Simulation summary

DFT-PBEsol gives AlB2P2As (I-4m2) a mean atomic volume of 15 Å³/atom.

DFT-PBE gives cubic BaCl2 (Fm-3m, cubic) a mean atomic volume of 34 Å³/atom. Experiment gives it a volume of 32.95 Å³/atom (diffraction).

DFT-PBE gives CoIr (R-3m, rhombohedral) ((1,1) superlattice) (remark: not the ground state) a mean atomic volume of 13 Å³/atom.

DFT-PBEsol predicts that PtNiGeSi (Pm, monoclinic) has a mean atomic volume of 14 Å³/atom.

GFN1-xTB (tight binding) gives ordered In0.25Al0.75As0.5P0.5 (Pmm2, orthorhombic) ((2,2) superlattice) a mean atomic volume of 23 Å³/atom.

DFT-PBEsol predicts that TaNbO4F2 (P4/mmm) (1 + 1 superlattice) has a mean atomic volume of 15 Å³/atom.

DFT (r2SCAN) gives CsSnP (P63mc, hexagonal) a mean atomic volume of 34 Å³/atom.

DFT-PBE gives TiGaAl2Sb2As2 (P-4m2, tetragonal) ((2,2) superlattice) a mean atomic volume of 27 Å³/atom.

DFT-PBEsol predicts that NbMoTiVSi4 (Pmm2, orthorhombic) ((2,2) superlattice) has a mean atomic volume of 14 Å³/atom.

PET-OMat-S (machine-learned potential) predicts that ordered Al0.5Ga0.5As0.5Sb0.5 (Pm, monoclinic) ((2,2) superlattice) has a mean atomic volume of 27 Å³/atom.

rev-vdW-DF2 gives ordered HfSTe0.5Se0.5 (P3m1, trigonal) ((2,2) superlattice) a mean atomic volume of 25 Å³/atom.

DFT-PBE predicts that ordered NbAs0.25P0.75 (Cm, monoclinic) has a mean atomic volume of 16 Å³/atom.

DFT-PBEsol predicts that Li2VSeS (Cmm2) (2 + 2 superlattice) has a mean atomic volume of 18 Å³/atom.

PET-OMat-S (machine-learned potential) predicts that ordered Ba0.5Sr0.5Mo0.5W0.5O3 (P4mm, tetragonal) ((1,1) superlattice) has a mean atomic volume of 14 Å³/atom.

DFT-PBEsol predicts that CoNiGe4 (P4/mmm, tetragonal) has a mean atomic volume of 15 Å³/atom.

PET-OMAD-S (machine-learned potential) gives ordered Mg0.5Zn0.5Te (P3m1, trigonal) a mean atomic volume of 31 Å³/atom.

PET-OMat-S (machine-learned potential) gives Ir2Cu3Ni3 (P2/c, monoclinic) ((2,2) superlattice) a mean atomic volume of 12 Å³/atom.

DFT-PBE predicts that Ni3Ga (Pm-3m, cubic) has a mean atomic volume of 12 Å³/atom.

DFT-PBE predicts that ordered YHf0.5Ti0.5C4 (Pmmm, orthorhombic) ((1,1) superlattice) has a mean atomic volume of 10 Å³/atom.

PET-OMAD-S (machine-learned potential) predicts that HfTiO4 (P-4m2) has a mean atomic volume of 10 Å³/atom.

SevenNet-0 (machine-learned potential) gives ScInAlN3 (P3m1, trigonal) a mean atomic volume of 11 Å³/atom.

DFT-PBEsol predicts that Ni3SeS (R32) (2 + 2 superlattice) has a mean atomic volume of 14 Å³/atom.

DFT-PBE gives FeMo (Pm-3m, cubic) ((1,1) superlattice) a mean atomic volume of 14 Å³/atom.

SevenNet-l3i5 (machine-learned potential) predicts that ordered Ba0.5Sr0.5Hf0.5Zr0.5O3 (P4mm, tetragonal) ((1,1) superlattice) has a mean atomic volume of 15 Å³/atom.

DFT-PBEsol predicts that In2GaP2Sb (P3m1, trigonal) has a mean atomic volume of 26 Å³/atom.

PET-MAD-S 1.6 (machine-learned potential) gives ordered Ti2Al0.5In0.5N (P-3m1, trigonal) ((2,2) superlattice) a mean atomic volume of 14 Å³/atom.

DFT-PBE predicts that ordered Mg0.25Cd0.25Hg0.5Te (Pm, monoclinic) ((1,1) superlattice) has a mean atomic volume of 36 Å³/atom.

DFT (r2SCAN) predicts that ordered Hf0.25Zr0.25Ti0.5Si (Pm, monoclinic) ((1,1) superlattice) has a mean atomic volume of 16 Å³/atom.

DFT-PBEsol gives H2Cd2O2BrCl (P3m1, trigonal) ((1,1) superlattice) a mean atomic volume of 15 Å³/atom.

MACE-MPA-0 (machine-learned potential) predicts that Y2TaNbO8 (P-4m2) (2 + 2 superlattice) has a mean atomic volume of 15 Å³/atom.

MACE-MPA-0 (machine-learned potential) predicts that SrPbBiTaO6 (Amm2, orthorhombic) ((2,2) superlattice) has a mean atomic volume of 18 Å³/atom.

rigid-ion Morse (force field) predicts that TiSnO4 (I-4m2) (1 + 1 superlattice) has a mean atomic volume of 12 Å³/atom.